DFT results

RbNaMnCl4 [#11]; r²SCAN+U+rVV10 shifted to the HSE06 gap; long-wavelength limit of the optical refractive index n∞ 1.63; optical permittivity ε_opt 2.65; refractive index at 589 nm 1.65; birefringence Δn at long wavelengths 0.021; birefringence at a wavelength of 589 nm 0.022; Abbe number (νd) 43
Rb2AuH3 [#15]; r²SCAN shifted to the HSE06 gap; long-wavelength limit of the optical refractive index n∞ 1.92; optical permittivity ε_opt 3.68; refractive index at 589 nm 2.10; birefringence Δn at long wavelengths 0.194; birefringence at a wavelength of 589 nm 0.361; energy at which direct absorption first reaches 1 per micrometre 1.99 eV
Na2Mn(SO4)2·4H2O [#14]; r²SCAN+U shifted to the HSE06 gap; long-wavelength limit of the optical refractive index n∞ 1.53; optical permittivity ε_opt 2.33; refractive index at 589 nm 1.54; birefringence Δn at long wavelengths 0.013; birefringence at a wavelength of 589 nm 0.013; Abbe number (νd) 80
pyrochlore Lu2V2O7; r²SCAN+U shifted to the HSE06 gap; long-wavelength limit of the optical refractive index n∞ 2.32; optical permittivity ε_opt 5.37; refractive index at 589 nm 2.45; energy at which direct absorption first reaches 1 per micrometre 2.72 eV; calculated offset of the absorption onset above the band gap 0.62 eV; energy at which direct absorption first reaches 10 per micrometre 2.81 eV
TbDyCu2O2Se2 [#99]; r²SCAN shifted to the HSE06 gap; long-wavelength limit of the optical refractive index n∞ 2.59; optical permittivity ε_opt 6.69; refractive index at 589 nm 2.77; birefringence Δn at long wavelengths 0.086; birefringence at a wavelength of 589 nm 0.139; energy at which direct absorption first reaches 1 per micrometre 2.46 eV
EuBi2O4Br [#123]; r²SCAN shifted to the HSE06 gap; long-wavelength limit of the optical refractive index n∞ 2.23; optical permittivity ε_opt 4.96; refractive index at 589 nm 2.31; birefringence Δn at long wavelengths 0.100; birefringence at a wavelength of 589 nm 0.100; energy at which direct absorption first reaches 1 per micrometre 3.19 eV
SrMn2Cl6 [#162]; r²SCAN+U+rVV10 shifted to the HSE06 gap; long-wavelength limit of the optical refractive index n∞ 1.75; optical permittivity ε_opt 3.06; refractive index at 589 nm 1.77; birefringence Δn at long wavelengths 0.011; birefringence at a wavelength of 589 nm 0.012; Abbe number (νd) 43
K3YBi2Se6 [C2/m]; r²SCAN+rVV10 shifted to the HSE06 gap; long-wavelength limit of the optical refractive index n∞ 2.71; optical permittivity ε_opt 7.36; refractive index at 589 nm 3.04; birefringence Δn at long wavelengths 0.262; birefringence at a wavelength of 589 nm 0.413; energy at which direct absorption first reaches 1 per micrometre 2.93 eV
Y2OI3 [#12]; r²SCAN+rVV10 shifted to the HSE06 gap; long-wavelength limit of the optical refractive index n∞ 2.34; optical permittivity ε_opt 5.50; refractive index at 589 nm 2.20; birefringence Δn at long wavelengths 0.213; birefringence at a wavelength of 589 nm 1.109; energy at which direct absorption first reaches 1 per micrometre 1.41 eV
BN [#187]; r²SCAN+rVV10 shifted to the HSE06 gap; long-wavelength limit of the optical refractive index n∞ 1.94; optical permittivity ε_opt 3.76; refractive index at 589 nm 1.98; birefringence Δn at long wavelengths 0.369; birefringence at a wavelength of 589 nm 0.398; Abbe number (νd) 35 [expt.: BN (cubic): electronic permittivity = 4.5 (polycrystal, 298 K, hot-pressed compact of crystallites, infrared reflectivity oscillator analysis); BN (hexagonal layered (hBN), P63/mmc): size of the birefringence = 0.9 (single crystal, at 250 nm, optically negative, imaging spectroscopic ellipsometry); BN (zinc blende, F-43m): refractive index = 2.1 (300 K, infrared)]
RbGdMnS3 [#63]; r²SCAN+rVV10 shifted to the HSE06 gap; long-wavelength limit of the optical refractive index n∞ 2.17; optical permittivity ε_opt 4.71; refractive index at 589 nm 2.28; birefringence Δn at long wavelengths 0.184; birefringence at a wavelength of 589 nm 0.242; Abbe number (νd) 14
C20H15ClN2O [#2]; r²SCAN+rVV10 shifted to the HSE06 gap; long-wavelength limit of the optical refractive index n∞ 1.94; optical permittivity ε_opt 3.78; refractive index at 589 nm 2.11; birefringence Δn at long wavelengths 0.461; birefringence at a wavelength of 589 nm 0.616; energy at which direct absorption first reaches 1 per micrometre 2.42 eV
La4Cu4O4Se3S [P4mm]; r²SCAN shifted to the HSE06 gap; long-wavelength limit of the optical refractive index n∞ 2.53; optical permittivity ε_opt 6.42; refractive index at 589 nm 2.69; birefringence Δn at long wavelengths 0.104; birefringence at a wavelength of 589 nm 0.146; Abbe number (νd) 11
Cs2NaGdP2 [#72]; r²SCAN+rVV10 shifted to the HSE06 gap; long-wavelength limit of the optical refractive index n∞ 2.42; optical permittivity ε_opt 5.85; refractive index at 589 nm 2.81; birefringence Δn at long wavelengths 0.171; birefringence at a wavelength of 589 nm 0.417; energy at which direct absorption first reaches 1 per micrometre 2.20 eV
NaLu(SeO4)2 [#12]; r²SCAN shifted to the HSE06 gap; long-wavelength limit of the optical refractive index n∞ 1.67; optical permittivity ε_opt 2.80; refractive index at 589 nm 1.69; birefringence Δn at long wavelengths 0.033; birefringence at a wavelength of 589 nm 0.034; Abbe number (νd) 53
Mn12O7F17 [#1]; r²SCAN+U shifted to the HSE06 gap; long-wavelength limit of the optical refractive index n∞ 2.24; optical permittivity ε_opt 5.02; refractive index at 589 nm 2.18; birefringence Δn at long wavelengths 1.013; birefringence at a wavelength of 589 nm 1.074; energy at which direct absorption first reaches 1 per micrometre 1.34 eV